AlN (Fm-3m), (001) surface, 6.1 Å film by PBE0@PBE -> electron affinity 1.06 eV [lab value: AlN (P63mc): electron affinity 1.9 eV]
MoGeSi (I4mm) by SevenNet-0 (machine-learned potential) -> E_form -0.38 eV atom⁻¹
SnZnSe2 (R3m, #160), ultrathin sheet, 2 layers thick by LDA (remark: doubtful) -> electron affinity 4.20 eV
Ta2VC3 (I4/mmm, #139) by PET-OMat-S (machine-learned potential) -> average volume per atom 10.6 Å^3/atom
NiCu4 (C2/m, #12) by LDA -> density of states N(E) averaged over approximately EF ± 0.2 eV 0.429 states/eV per atom
ZnHgTe2(11-20) surface (R3m, #160), film thickness 9.1 Å by r2SCAN+rVV10 -> E_vac − E_VBM 5.38 eV
hexagonal lithium peroxide(11-20) surface (P63/mmc, #194), film thickness 4.7 Å by PBE -> calculated lowest direct band-gap energy E_dir 1.943 eV [lab value: bulk LiO (P63/mmc): optical gap 3.0 eV (powder, 295 K, UV/Vis diffuse reflectance)]
FeGeSi (Ima2, #46) by SevenNet-0 (machine-learned potential) -> frequency of the lowest Γ-point optical mode (negative values denote imaginary frequencies) -80.64 cm-1